Relaxed structures from a DFT study of Se on O's site in Ga2O3 (R-3c)

They can include metastable forms and reference structures, such as a clean host or a free molecule. Learned potentials proposed many of the starting structures, and made any amorphous part.

A periodic cell (Ga32O47Se, charge +3, net moment 1 μB), relaxed in HSE06 with forces of up to 0.27 eV/Å left:
80
Lattice="-4.9855 -8.6352 0 -9.971 0 0 -4.9855 -2.8784 -8.9624" pbc="T T T"
Ga -12.526 -4.458 -8.752
Ga -7.561 -4.336 -8.75
Ga -14.966 -8.632 -8.667
Ga -10.056 -8.627 -8.695
O -9.113 -10.176 -7.997
O -16.747 -8.685 -7.859
O -9.297 -7.056 -7.877
O -6.518 -5.707 -7.861
O -14.247 -4.489 -7.88
O -9.256 -4.461 -7.854
O -6.872 -2.766 -7.903
O -14.02 -10.078 -7.838
O -11.742 -8.79 -7.834
O -14.22 -7.081 -7.819
O -11.52 -5.785 -7.837
O -11.793 -2.938 -7.683
Ga -5.211 -2.957 -7.199
Ga -7.605 -6.993 -7.112
Ga -12.472 -7.216 -7.005
Ga -9.831 -2.915 -6.948
Ga -12.457 -10.055 -6.418
Ga -14.938 -5.816 -6.425
Ga -10.015 -5.764 -6.42
Se -12.874 -2.656 -6.304
Ga -16.839 -9.229 -6.089
O -10.658 -10.285 -5.649
O -13.134 -8.507 -5.553
O -8.313 -8.288 -5.583
O -15.923 -7.322 -5.617
O -10.937 -7.205 -5.574
O -13.21 -5.914 -5.574
O -8.236 -5.832 -5.636
O -10.69 -4.194 -5.553
O -5.674 -4.189 -5.625
O -8.39 -2.887 -5.582
O -15.406 -10.156 -5.542
Ga -9.982 -8.683 -4.777
Ga -7.462 -4.333 -4.797
Ga -14.769 -8.576 -4.6
Ga -12.353 -4.507 -4.616
Ga -12.388 -7.249 -4.158
Ga -7.526 -7.161 -4.13
Ga -9.918 -2.881 -4.104
Ga -5.108 -2.923 -4.102
O -4.17 -1.4 -3.524
O -6.511 -8.654 -3.425
O -6.705 -5.623 -3.402
O -3.991 -4.31 -3.417
O -11.699 -3.027 -3.388
O -11.437 -8.691 -3.345
O -14.131 -7.321 -3.294
O -9.245 -7.337 -3.302
O -11.706 -5.689 -3.279
O -8.987 -4.347 -3.347
O -6.775 -3.024 -3.343
O -9.197 -1.308 -3.275
Ga -2.503 -1.441 -2.581
Ga -9.961 -5.762 -2.502
Ga -4.991 -5.761 -2.545
Ga -7.473 -1.446 -2.514
Ga -14.964 -8.655 -1.864
Ga -10.018 -8.603 -1.906
Ga -12.485 -4.306 -1.883
Ga -7.51 -4.346 -1.948
O -8.281 -8.792 -1.176
O -5.8 -7.082 -1.156
O -5.776 -4.464 -1.151
O -13.207 -8.792 -1.084
O -8.495 -5.772 -1.115
O -13.495 -5.73 -1.117
O -10.754 -4.461 -1.111
O -8.277 -2.792 -1.131
O -3.297 -2.755 -1.143
O -10.995 -1.453 -1.138
O -5.981 -1.456 -1.123
O -10.799 -7.098 -1.02
Ga -12.559 -7.162 -0.312
Ga -7.536 -7.217 -0.328
Ga -10.017 -2.898 -0.312
Ga -5.032 -2.899 -0.309

A periodic cell (Ga32O47Se, charge +2), relaxed in HSE06 with forces of up to 0.25 eV/Å left:
80
Lattice="-4.9855 -8.6352 0 -9.971 0 0 -4.9855 -2.8784 -8.9624" pbc="T T T"
Ga -12.523 -4.452 -8.752
Ga -10.066 -8.583 -8.716
Ga -7.536 -4.323 -8.731
Ga -14.97 -8.646 -8.642
O -9.125 -10.039 -8.068
O -11.759 -8.774 -7.85
O -9.255 -7.039 -7.865
O -6.52 -5.708 -7.865
O -14.263 -4.49 -7.915
O -9.238 -4.45 -7.853
O -6.824 -2.747 -7.903
O -14.024 -10.099 -7.83
O -16.741 -8.708 -7.826
O -14.226 -7.082 -7.817
O -11.509 -5.787 -7.834
O -11.821 -2.998 -7.614
Ga -5.111 -2.829 -7.246
Ga -7.54 -7.027 -7.064
Ga -12.482 -7.212 -7.005
Ga -9.858 -2.931 -6.925
Ga -12.456 -10.06 -6.427
Ga -14.936 -5.767 -6.419
Ga -9.98 -5.792 -6.421
Ga -17.033 -9.458 -6.155
Se -12.944 -2.902 -6.19
O -10.676 -10.251 -5.648
O -15.474 -10.15 -5.556
O -13.156 -8.52 -5.563
O -8.296 -8.307 -5.566
O -15.927 -7.233 -5.609
O -10.934 -7.219 -5.579
O -13.198 -5.94 -5.577
O -8.218 -5.844 -5.62
O -5.687 -4.165 -5.614
O -8.391 -2.875 -5.576
O -10.591 -4.242 -5.513
Ga -9.983 -8.678 -4.766
Ga -7.456 -4.329 -4.8
Ga -14.838 -8.561 -4.676
Ga -12.291 -4.53 -4.617
Ga -12.412 -7.267 -4.171
Ga -7.5 -7.159 -4.138
Ga -9.903 -2.88 -4.101
Ga -5.114 -2.927 -4.117
O -4.167 -1.407 -3.525
O -6.512 -8.653 -3.419
O -6.706 -5.607 -3.388
O -3.983 -4.304 -3.425
O -11.441 -8.686 -3.337
O -14.152 -7.328 -3.327
O -9.234 -7.339 -3.298
O -11.69 -5.718 -3.282
O -8.973 -4.345 -3.327
O -11.661 -3.041 -3.335
O -6.774 -3.011 -3.339
O -9.2 -1.298 -3.304
Ga -4.976 -5.752 -2.562
Ga -2.502 -1.445 -2.573
Ga -9.955 -5.761 -2.494
Ga -7.487 -1.44 -2.518
Ga -14.979 -8.64 -1.905
Ga -10.024 -8.593 -1.89
Ga -12.471 -4.283 -1.894
Ga -7.505 -4.346 -1.945
O -8.282 -8.785 -1.169
O -5.822 -7.067 -1.208
O -13.486 -5.696 -1.175
O -13.222 -8.785 -1.095
O -8.501 -5.775 -1.107
O -10.751 -4.469 -1.095
O -5.771 -4.437 -1.143
O -8.273 -2.789 -1.136
O -3.292 -2.738 -1.143
O -10.992 -1.442 -1.143
O -5.982 -1.446 -1.114
O -10.819 -7.106 -0.995
Ga -7.524 -7.214 -0.331
Ga -12.61 -7.138 -0.319
Ga -10.017 -2.895 -0.306
Ga -5.014 -2.879 -0.293

A periodic cell (Ga32O47Se, charge +1, net moment 1 μB), relaxed in HSE06 with forces of up to 0.15 eV/Å left:
80
Lattice="-4.9855 -8.6352 0 -9.971 0 0 -4.9855 -2.8784 -8.9624" pbc="T T T"
Ga -14.929 -8.612 -8.672
Ga -10.005 -8.594 -8.689
Ga -12.474 -4.326 -8.672
Ga -7.517 -4.318 -8.715
O -13.986 -10.065 -7.85
O -9.021 -10.012 -7.948
O -16.692 -8.634 -7.9
O -9.229 -7.03 -7.858
O -6.498 -5.697 -7.855
O -14.234 -4.438 -7.875
O -9.222 -4.439 -7.855
O -6.799 -2.737 -7.89
O -11.725 -8.757 -7.849
O -14.203 -7.049 -7.826
O -11.5 -5.743 -7.823
O -11.691 -2.754 -7.844
Ga -5.098 -2.804 -7.206
Ga -12.468 -7.198 -7.012
Ga -7.498 -7.047 -7.032
Ga -9.939 -2.892 -7.013
Ga -17.182 -9.689 -6.475
Ga -12.492 -10.062 -6.422
Ga -9.974 -5.78 -6.438
Ga -14.942 -5.733 -6.403
Se -13.21 -2.909 -5.764
O -10.75 -10.222 -5.623
O -15.58 -10.145 -5.623
O -13.205 -8.52 -5.583
O -8.24 -8.394 -5.617
O -15.93 -7.184 -5.607
O -10.941 -7.216 -5.592
O -13.207 -5.962 -5.569
O -8.242 -5.873 -5.61
O -5.777 -4.193 -5.576
O -8.45 -2.881 -5.597
O -10.633 -4.238 -5.547
Ga -9.964 -8.67 -4.801
Ga -7.512 -4.34 -4.784
Ga -14.925 -8.594 -4.744
Ga -12.258 -4.604 -4.605
Ga -12.455 -7.317 -4.174
Ga -7.479 -7.191 -4.175
Ga -9.933 -2.876 -4.158
Ga -5.124 -2.954 -4.081
O -6.508 -8.658 -3.39
O -9.216 -7.358 -3.351
O -6.727 -5.634 -3.353
O -4.214 -1.383 -3.436
O -11.462 -8.697 -3.348
O -14.192 -7.349 -3.343
O -11.692 -5.762 -3.277
O -8.991 -4.345 -3.344
O -4.005 -4.344 -3.335
O -11.65 -3.059 -3.301
O -6.794 -3.021 -3.325
O -9.215 -1.312 -3.339
Ga -2.489 -1.464 -2.563
Ga -9.941 -5.789 -2.508
Ga -4.99 -5.776 -2.536
Ga -7.507 -1.445 -2.5
Ga -14.98 -8.645 -1.943
Ga -9.989 -8.633 -1.936
Ga -12.47 -4.304 -1.868
Ga -7.495 -4.327 -1.932
O -8.253 -8.776 -1.158
O -5.774 -7.074 -1.151
O -13.235 -8.779 -1.119
O -10.745 -7.082 -1.087
O -8.47 -5.764 -1.117
O -13.456 -5.744 -1.137
O -10.722 -4.452 -1.109
O -5.759 -4.44 -1.117
O -8.244 -2.759 -1.105
O -3.274 -2.741 -1.125
O -10.971 -1.437 -1.129
O -5.971 -1.447 -1.128
Ga -12.51 -7.198 -0.333
Ga -7.499 -7.202 -0.321
Ga -9.982 -2.872 -0.299
Ga -5.01 -2.869 -0.291

A periodic cell (Ga32O47Se), relaxed in HSE06:
80
Lattice="-4.9855 -8.6352 0 -9.971 0 0 -4.9855 -2.8784 -8.9624" pbc="T T T"
Ga -14.93 -8.613 -8.68
Ga -9.984 -8.601 -8.681
Ga -7.501 -4.313 -8.703
Ga -12.465 -4.3 -8.65
O -13.971 -10.057 -7.851
O -9.001 -10.02 -7.942
O -11.716 -8.75 -7.859
O -16.679 -8.647 -7.891
O -9.223 -7.034 -7.855
O -6.502 -5.719 -7.865
O -14.233 -4.462 -7.904
O -9.214 -4.439 -7.855
O -11.645 -2.707 -7.922
O -6.765 -2.738 -7.877
O -14.201 -7.058 -7.835
O -11.498 -5.736 -7.818
Ga -5.061 -2.832 -7.168
Ga -12.468 -7.2 -7.019
Ga -7.487 -7.082 -7.024
Ga -9.946 -2.882 -7.031
Ga -17.249 -9.797 -6.537
Ga -12.486 -10.063 -6.417
Ga -9.961 -5.783 -6.44
Ga -14.95 -5.732 -6.414
O -15.611 -10.166 -5.637
O -10.784 -10.174 -5.615
O -13.224 -8.522 -5.594
O -8.236 -8.416 -5.627
O -15.932 -7.185 -5.606
O -10.945 -7.21 -5.599
O -13.219 -5.983 -5.581
O -8.237 -5.877 -5.612
O -10.626 -4.235 -5.57
O -5.8 -4.223 -5.592
Se -13.329 -2.879 -5.6
O -8.453 -2.881 -5.603
Ga -9.965 -8.663 -4.792
Ga -14.948 -8.613 -4.768
Ga -7.5 -4.332 -4.789
Ga -12.264 -4.6 -4.674
Ga -12.473 -7.312 -4.182
Ga -7.483 -7.194 -4.187
Ga -9.947 -2.876 -4.175
Ga -5.06 -2.926 -4.034
O -6.513 -8.658 -3.39
O -14.206 -7.357 -3.351
O -9.214 -7.33 -3.369
O -8.986 -4.335 -3.356
O -9.217 -1.316 -3.351
O -11.488 -8.675 -3.341
O -11.695 -5.744 -3.314
O -6.732 -5.64 -3.345
O -4.016 -4.374 -3.263
O -11.643 -3.047 -3.283
O -6.765 -3.017 -3.329
O -4.264 -1.292 -3.3
Ga -2.493 -1.458 -2.555
Ga -9.945 -5.779 -2.524
Ga -4.999 -5.792 -2.523
Ga -7.503 -1.446 -2.502
Ga -14.979 -8.65 -1.954
Ga -9.974 -8.643 -1.934
Ga -12.481 -4.307 -1.893
Ga -7.486 -4.325 -1.937
O -13.241 -8.781 -1.127
O -8.236 -8.758 -1.124
O -10.725 -7.066 -1.124
O -5.763 -7.077 -1.148
O -13.438 -5.758 -1.12
O -8.462 -5.758 -1.12
O -10.723 -4.453 -1.119
O -5.761 -4.443 -1.096
O -8.239 -2.763 -1.12
O -3.271 -2.739 -1.117
O -10.968 -1.434 -1.13
O -5.983 -1.446 -1.111
Ga -12.482 -7.21 -0.352
Ga -7.486 -7.192 -0.306
Ga -9.973 -2.873 -0.308
Ga -5.008 -2.867 -0.29

A periodic cell (Ga32O47Se, charge +5, net moment 1 μB), relaxed in DD-RSH-CAM with forces of up to 0.23 eV/Å left:
80
Lattice="-4.9855 -8.6352 0 -9.971 0 0 -4.9855 -2.8784 -8.9624" pbc="T T T"
Ga -14.922 -8.613 -8.677
Ga -7.528 -4.282 -8.657
Ga -9.924 -8.57 -8.64
Ga -12.43 -4.361 -8.646
Ga -4.97 -2.851 -8.524
O -13.979 -10.076 -7.863
O -8.952 -10.045 -7.884
O -16.68 -8.669 -7.913
O -11.673 -8.738 -7.894
O -14.165 -7.04 -7.867
O -6.501 -5.71 -7.911
O -14.179 -4.424 -7.885
O -6.725 -2.72 -7.914
O -9.204 -7.046 -7.776
O -11.473 -5.742 -7.773
O -9.203 -4.431 -7.779
O -11.73 -2.749 -7.832
Ga -12.437 -7.215 -7.014
Ga -7.448 -7.1 -7.017
Ga -9.989 -2.869 -7.007
Ga -17.337 -9.879 -6.632
Ga -12.53 -10.088 -6.536
Ga -14.906 -5.786 -6.544
Ga -9.964 -5.759 -6.278
O -15.741 -10.195 -5.66
O -13.196 -8.501 -5.651
O -15.933 -7.156 -5.659
O -5.849 -4.197 -5.682
O -10.786 -10.145 -5.606
O -8.246 -8.563 -5.606
O -8.211 -5.881 -5.557
O -13.237 -5.812 -5.599
O -8.453 -2.868 -5.602
O -10.954 -7.21 -5.548
O -10.747 -4.185 -5.547
Se -4.838 -2.877 -5.436
Ga -14.953 -8.618 -4.925
Ga -9.921 -8.567 -4.673
Ga -7.554 -4.296 -4.677
Ga -12.329 -4.513 -4.577
Ga -12.442 -7.284 -4.189
Ga -7.445 -7.162 -4.195
Ga -9.987 -2.864 -4.203
O -6.481 -8.627 -3.432
O -14.187 -7.332 -3.423
O -11.731 -2.997 -3.379
O -9.208 -1.305 -3.425
O -11.479 -8.669 -3.306
O -9.176 -7.331 -3.342
O -11.694 -5.713 -3.288
O -6.688 -5.627 -3.32
O -8.993 -4.297 -3.345
O -3.974 -4.337 -3.324
O -6.711 -3.008 -3.307
O -4.202 -1.321 -3.327
Ga -4.941 -5.813 -2.561
Ga -4.967 -2.889 -2.606
Ga -7.53 -1.457 -2.556
Ga -2.45 -1.376 -2.564
Ga -9.934 -5.763 -2.525
Ga -14.948 -8.639 -2.209
Ga -9.947 -8.596 -1.903
Ga -12.427 -4.343 -1.862
Ga -7.496 -4.317 -1.911
O -5.677 -4.311 -1.202
O -3.372 -2.774 -1.207
O -5.865 -1.525 -1.18
O -8.206 -8.788 -1.132
O -10.703 -7.064 -1.106
O -8.45 -5.75 -1.124
O -13.471 -5.749 -1.12
O -10.7 -4.44 -1.14
O -8.205 -2.715 -1.12
O -10.866 -1.349 -1.073
O -13.325 -8.739 -1.044
O -5.675 -7.181 -1.047
Ga -12.429 -7.162 -0.383
Ga -7.494 -7.182 -0.34
Ga -9.948 -2.901 -0.347
Ga -4.979 -2.86 -0.01

A periodic cell (Ga32O47Se, charge +4), relaxed in DD-RSH-CAM:
80
Lattice="-4.9855 -8.6352 0 -9.971 0 0 -4.9855 -2.8784 -8.9624" pbc="T T T"
Ga -14.917 -8.613 -8.669
Ga -7.524 -4.288 -8.658
Ga -9.945 -8.52 -8.65
Ga -12.402 -4.356 -8.65
Ga -4.919 -2.813 -8.388
O -8.931 -9.966 -7.899
O -11.686 -8.741 -7.887
O -16.662 -8.649 -7.888
O -14.173 -7.045 -7.853
O -6.495 -5.716 -7.92
O -14.182 -4.464 -7.948
O -6.704 -2.728 -7.909
O -13.973 -10.072 -7.841
O -9.195 -7.012 -7.801
O -11.46 -5.759 -7.798
O -9.215 -4.427 -7.817
O -11.753 -2.726 -7.786
Ga -12.442 -7.204 -7.014
Ga -7.45 -7.086 -7.026
Ga -9.98 -2.874 -7.002
Ga -17.324 -9.864 -6.609
Ga -12.518 -10.072 -6.508
Ga -14.925 -5.773 -6.534
Ga -9.967 -5.766 -6.35
O -5.875 -4.247 -5.677
O -15.721 -10.186 -5.643
O -10.835 -10.105 -5.564
O -8.258 -8.583 -5.581
O -13.205 -8.481 -5.628
O -15.944 -7.158 -5.644
O -10.963 -7.206 -5.564
O -8.22 -5.897 -5.577
O -13.243 -5.785 -5.616
O -10.727 -4.193 -5.572
O -8.45 -2.868 -5.6
Se -4.829 -2.869 -5.584
Ga -14.959 -8.606 -4.894
Ga -9.943 -8.57 -4.675
Ga -7.549 -4.315 -4.699
Ga -12.3 -4.527 -4.589
Ga -12.445 -7.289 -4.172
Ga -7.454 -7.174 -4.187
Ga -9.974 -2.86 -4.204
O -6.48 -8.632 -3.416
O -14.19 -7.345 -3.402
O -8.987 -4.3 -3.36
O -11.75 -3 -3.432
O -9.195 -1.312 -3.396
O -11.488 -8.662 -3.283
O -9.183 -7.32 -3.349
O -11.671 -5.734 -3.305
O -6.693 -5.64 -3.309
O -3.914 -4.435 -3.268
O -6.718 -3.025 -3.273
O -4.203 -1.241 -3.239
Ga -4.902 -2.919 -3.076
Ga -4.965 -5.85 -2.507
Ga -9.928 -5.761 -2.531
Ga -7.512 -1.458 -2.515
Ga -2.43 -1.393 -2.521
Ga -14.953 -8.659 -2.165
Ga -9.949 -8.606 -1.868
Ga -7.477 -4.328 -1.899
Ga -12.448 -4.349 -1.838
O -10.706 -4.44 -1.154
O -5.688 -4.388 -1.154
O -3.338 -2.756 -1.208
O -8.209 -8.764 -1.094
O -10.703 -7.06 -1.083
O -13.454 -5.758 -1.101
O -8.457 -5.75 -1.118
O -8.21 -2.739 -1.131
O -10.913 -1.397 -1.129
O -5.963 -1.439 -1.091
O -13.35 -8.731 -1.009
O -5.682 -7.184 -1.046
Ga -12.432 -7.159 -0.368
Ga -9.948 -2.895 -0.361
Ga -7.489 -7.173 -0.321
Ga -4.985 -2.845 -0.144

A periodic cell (Ga32O47Se, charge +3, net moment 1 μB), relaxed in DD-RSH-CAM with forces of up to 0.30 eV/Å left:
80
Lattice="-4.9855 -8.6352 0 -9.971 0 0 -4.9855 -2.8784 -8.9624" pbc="T T T"
Ga -12.532 -4.464 -8.757
Ga -7.562 -4.336 -8.76
Ga -14.967 -8.633 -8.671
Ga -10.065 -8.618 -8.709
O -9.122 -10.186 -8.017
O -16.744 -8.68 -7.858
O -9.299 -7.057 -7.878
O -6.527 -5.71 -7.865
O -14.255 -4.498 -7.886
O -9.253 -4.461 -7.854
O -6.867 -2.768 -7.907
O -14.022 -10.08 -7.834
O -11.741 -8.788 -7.833
O -14.218 -7.086 -7.816
O -11.52 -5.786 -7.838
O -11.799 -2.95 -7.685
Ga -5.215 -2.971 -7.185
Ga -7.613 -6.987 -7.104
Ga -12.471 -7.215 -6.999
Ga -9.819 -2.92 -6.934
Ga -12.453 -10.051 -6.424
Ga -14.934 -5.822 -6.433
Ga -10.019 -5.762 -6.424
Se -12.89 -2.646 -6.329
Ga -16.818 -9.204 -6.091
O -10.664 -10.282 -5.647
O -8.302 -8.286 -5.564
O -15.914 -7.331 -5.614
O -10.932 -7.207 -5.574
O -13.205 -5.91 -5.58
O -8.237 -5.828 -5.642
O -10.684 -4.195 -5.552
O -5.679 -4.197 -5.626
O -8.384 -2.887 -5.586
O -15.402 -10.151 -5.53
O -13.128 -8.505 -5.55
Ga -9.977 -8.682 -4.768
Ga -7.465 -4.336 -4.792
Ga -14.758 -8.582 -4.589
Ga -12.349 -4.502 -4.614
Ga -12.38 -7.245 -4.167
Ga -7.528 -7.164 -4.127
Ga -9.919 -2.878 -4.106
Ga -5.112 -2.926 -4.105
O -4.172 -1.403 -3.524
O -6.509 -8.654 -3.416
O -6.709 -5.626 -3.4
O -3.992 -4.31 -3.418
O -11.698 -3.028 -3.383
O -11.438 -8.687 -3.341
O -14.128 -7.32 -3.3
O -9.244 -7.334 -3.295
O -11.699 -5.687 -3.288
O -8.986 -4.343 -3.346
O -6.776 -3.026 -3.342
O -9.191 -1.309 -3.273
Ga -2.506 -1.441 -2.577
Ga -9.96 -5.757 -2.5
Ga -4.991 -5.763 -2.544
Ga -7.47 -1.446 -2.509
Ga -7.512 -4.345 -1.951
Ga -14.967 -8.658 -1.868
Ga -10.023 -8.598 -1.906
Ga -12.483 -4.305 -1.888
O -8.286 -8.791 -1.173
O -5.799 -7.081 -1.156
O -5.777 -4.462 -1.152
O -13.21 -8.792 -1.088
O -8.496 -5.774 -1.113
O -13.498 -5.728 -1.122
O -10.753 -4.46 -1.112
O -8.277 -2.793 -1.126
O -3.3 -2.759 -1.142
O -10.995 -1.454 -1.139
O -5.985 -1.457 -1.122
O -10.802 -7.097 -1.02
Ga -12.563 -7.159 -0.326
Ga -7.536 -7.219 -0.321
Ga -10.022 -2.899 -0.303
Ga -5.034 -2.898 -0.301

A periodic cell (Ga32O47Se, charge +2), relaxed in DD-RSH-CAM with forces of up to 0.25 eV/Å left:
80
Lattice="-4.9855 -8.6352 0 -9.971 0 0 -4.9855 -2.8784 -8.9624" pbc="T T T"
Ga -12.529 -4.461 -8.758
Ga -10.074 -8.58 -8.723
Ga -7.534 -4.322 -8.739
Ga -14.975 -8.648 -8.647
O -9.138 -10.039 -8.094
O -11.762 -8.77 -7.851
O -9.256 -7.038 -7.863
O -6.526 -5.711 -7.869
O -14.267 -4.497 -7.918
O -9.232 -4.45 -7.854
O -6.819 -2.747 -7.909
O -14.024 -10.101 -7.827
O -16.74 -8.708 -7.817
O -14.227 -7.087 -7.817
O -11.51 -5.791 -7.837
O -11.822 -3.024 -7.609
Ga -5.107 -2.824 -7.244
Ga -7.545 -7.021 -7.058
Ga -12.484 -7.211 -6.999
Ga -9.842 -2.938 -6.915
Ga -12.45 -10.057 -6.434
Ga -14.936 -5.771 -6.424
Ga -9.983 -5.791 -6.424
Se -12.933 -2.877 -6.191
Ga -17.011 -9.441 -6.144
O -10.677 -10.247 -5.651
O -13.149 -8.519 -5.562
O -8.288 -8.307 -5.552
O -15.922 -7.243 -5.608
O -10.927 -7.223 -5.578
O -13.195 -5.939 -5.582
O -8.219 -5.844 -5.623
O -5.69 -4.173 -5.609
O -8.386 -2.875 -5.579
O -15.461 -10.146 -5.547
O -10.588 -4.241 -5.514
Ga -9.979 -8.682 -4.756
Ga -7.457 -4.332 -4.796
Ga -14.826 -8.563 -4.666
Ga -12.296 -4.523 -4.618
Ga -12.405 -7.263 -4.181
Ga -7.5 -7.161 -4.138
Ga -9.904 -2.879 -4.101
Ga -5.116 -2.933 -4.121
O -4.169 -1.412 -3.528
O -6.512 -8.656 -3.416
O -6.709 -5.609 -3.386
O -3.986 -4.306 -3.424
O -11.442 -8.683 -3.332
O -14.148 -7.33 -3.33
O -9.233 -7.337 -3.291
O -11.683 -5.713 -3.296
O -8.972 -4.341 -3.326
O -11.663 -3.04 -3.336
O -6.773 -3.011 -3.336
O -9.197 -1.3 -3.301
Ga -4.976 -5.754 -2.561
Ga -2.507 -1.444 -2.568
Ga -9.955 -5.757 -2.494
Ga -7.485 -1.439 -2.512
Ga -14.984 -8.645 -1.908
Ga -10.032 -8.585 -1.887
Ga -12.471 -4.279 -1.903
Ga -7.506 -4.345 -1.949
O -8.289 -8.783 -1.166
O -5.827 -7.065 -1.217
O -13.487 -5.69 -1.183
O -13.225 -8.788 -1.1
O -8.505 -5.776 -1.107
O -10.754 -4.469 -1.097
O -5.772 -4.436 -1.139
O -8.274 -2.791 -1.133
O -3.292 -2.739 -1.142
O -10.995 -1.446 -1.144
O -5.985 -1.447 -1.111
O -10.83 -7.101 -0.994
Ga -7.523 -7.214 -0.327
Ga -12.625 -7.134 -0.33
Ga -10.022 -2.897 -0.298
Ga -5.013 -2.876 -0.286

A periodic cell (Ga32O47Se, charge +1, net moment 1 μB), relaxed in DD-RSH-CAM with forces of up to 0.25 eV/Å left:
80
Lattice="-4.9855 -8.6352 0 -9.971 0 0 -4.9855 -2.8784 -8.9624" pbc="T T T"
Ga -14.945 -8.61 -8.674
Ga -10.028 -8.572 -8.705
Ga -12.485 -4.343 -8.678
Ga -7.519 -4.319 -8.731
O -9.068 -10.008 -8.017
O -11.742 -8.753 -7.86
O -16.695 -8.64 -7.863
O -9.235 -7.025 -7.857
O -6.509 -5.698 -7.856
O -14.256 -4.449 -7.894
O -9.221 -4.442 -7.86
O -6.805 -2.738 -7.908
O -13.996 -10.068 -7.845
O -14.21 -7.054 -7.822
O -11.5 -5.746 -7.819
O -11.694 -2.779 -7.832
Ga -5.093 -2.775 -7.251
Ga -12.474 -7.197 -7.01
Ga -7.509 -7.035 -7.028
Ga -9.924 -2.905 -7.007
Ga -12.492 -10.059 -6.426
Ga -17.108 -9.632 -6.381
Ga -9.976 -5.786 -6.435
Ga -14.94 -5.731 -6.402
Se -13.191 -2.902 -5.849
O -10.747 -10.216 -5.66
O -15.536 -10.138 -5.595
O -13.189 -8.516 -5.573
O -8.237 -8.374 -5.595
O -15.923 -7.185 -5.594
O -10.933 -7.227 -5.592
O -13.199 -5.956 -5.577
O -8.238 -5.867 -5.616
O -8.438 -2.886 -5.598
O -10.624 -4.238 -5.545
O -5.761 -4.205 -5.544
Ga -9.962 -8.69 -4.793
Ga -7.505 -4.342 -4.781
Ga -14.894 -8.578 -4.717
Ga -12.257 -4.588 -4.615
Ga -12.432 -7.311 -4.178
Ga -7.481 -7.192 -4.162
Ga -5.109 -2.982 -4.086
Ga -9.92 -2.88 -4.147
O -4.212 -1.401 -3.464
O -6.505 -8.664 -3.391
O -11.456 -8.699 -3.34
O -14.177 -7.354 -3.343
O -9.219 -7.361 -3.336
O -11.678 -5.757 -3.3
O -6.729 -5.635 -3.348
O -4 -4.354 -3.335
O -8.986 -4.346 -3.342
O -11.652 -3.063 -3.306
O -6.782 -3.022 -3.317
O -9.207 -1.317 -3.327
Ga -2.502 -1.466 -2.569
Ga -9.948 -5.789 -2.501
Ga -4.986 -5.787 -2.534
Ga -7.5 -1.449 -2.49
Ga -14.987 -8.653 -1.943
Ga -10.007 -8.618 -1.927
Ga -12.475 -4.299 -1.875
Ga -7.496 -4.329 -1.939
O -8.266 -8.779 -1.165
O -5.793 -7.075 -1.179
O -13.237 -8.786 -1.116
O -10.768 -7.077 -1.074
O -8.485 -5.764 -1.116
O -13.454 -5.737 -1.148
O -10.731 -4.451 -1.101
O -5.763 -4.438 -1.109
O -8.244 -2.765 -1.101
O -3.279 -2.739 -1.13
O -10.982 -1.443 -1.134
O -5.973 -1.445 -1.124
Ga -12.543 -7.195 -0.312
Ga -7.51 -7.203 -0.319
Ga -9.987 -2.873 -0.288
Ga -5.012 -2.863 -0.284

A periodic cell (Ga32O47Se), relaxed in DD-RSH-CAM with forces of up to 0.13 eV/Å left:
80
Lattice="-4.9855 -8.6352 0 -9.971 0 0 -4.9855 -2.8784 -8.9624" pbc="T T T"
Ga -14.93 -8.611 -8.684
Ga -9.984 -8.599 -8.686
Ga -12.465 -4.3 -8.656
Ga -7.502 -4.312 -8.707
O -13.969 -10.055 -7.851
O -9.003 -10.017 -7.949
O -11.717 -8.75 -7.86
O -16.676 -8.649 -7.885
O -9.223 -7.029 -7.855
O -6.503 -5.72 -7.866
O -14.235 -4.465 -7.907
O -9.215 -4.438 -7.856
O -11.645 -2.704 -7.924
O -6.767 -2.735 -7.881
O -14.2 -7.056 -7.836
O -11.496 -5.736 -7.819
Ga -5.067 -2.831 -7.172
Ga -12.468 -7.199 -7.015
Ga -7.487 -7.08 -7.02
Ga -9.944 -2.881 -7.029
Ga -17.244 -9.791 -6.54
Ga -12.488 -10.061 -6.421
Ga -9.959 -5.782 -6.444
Ga -14.95 -5.734 -6.417
O -15.607 -10.163 -5.638
O -10.788 -10.17 -5.617
O -13.223 -8.521 -5.592
O -8.231 -8.412 -5.627
O -15.932 -7.185 -5.605
O -10.946 -7.209 -5.6
O -13.215 -5.988 -5.58
O -8.236 -5.878 -5.614
O -10.622 -4.237 -5.568
O -5.804 -4.228 -5.59
Se -13.325 -2.879 -5.6
O -8.454 -2.88 -5.602
Ga -9.965 -8.661 -4.79
Ga -14.946 -8.614 -4.763
Ga -7.502 -4.334 -4.786
Ga -12.258 -4.606 -4.672
Ga -12.473 -7.315 -4.186
Ga -7.483 -7.194 -4.191
Ga -9.945 -2.877 -4.177
Ga -5.065 -2.927 -4.03
O -6.511 -8.658 -3.389
O -14.207 -7.361 -3.351
O -9.213 -7.331 -3.369
O -8.985 -4.337 -3.356
O -9.217 -1.316 -3.351
O -11.489 -8.675 -3.341
O -11.692 -5.741 -3.32
O -6.733 -5.64 -3.345
O -4.018 -4.378 -3.256
O -11.643 -3.05 -3.281
O -6.767 -3.02 -3.326
O -4.265 -1.289 -3.298
Ga -9.945 -5.781 -2.52
Ga -4.999 -5.795 -2.519
Ga -2.493 -1.457 -2.549
Ga -7.503 -1.447 -2.498
Ga -14.979 -8.651 -1.958
Ga -9.975 -8.644 -1.939
Ga -12.482 -4.307 -1.895
Ga -7.487 -4.325 -1.94
O -13.239 -8.783 -1.129
O -8.238 -8.759 -1.123
O -10.725 -7.065 -1.126
O -5.763 -7.077 -1.148
O -13.439 -5.758 -1.12
O -8.465 -5.758 -1.12
O -10.723 -4.454 -1.117
O -5.761 -4.444 -1.095
O -8.24 -2.762 -1.121
O -3.269 -2.737 -1.114
O -10.97 -1.433 -1.129
O -5.985 -1.447 -1.112
Ga -12.483 -7.211 -0.351
Ga -7.487 -7.192 -0.304
Ga -9.974 -2.872 -0.304
Ga -5.008 -2.866 -0.286
